C6H6CuIN2O (P21/c): theory against experiment

Volume
- calculated, r²SCAN+rVV10: 11.31 Å³/atom
- measured: 11.90 Å³/atom (173 K, diffraction)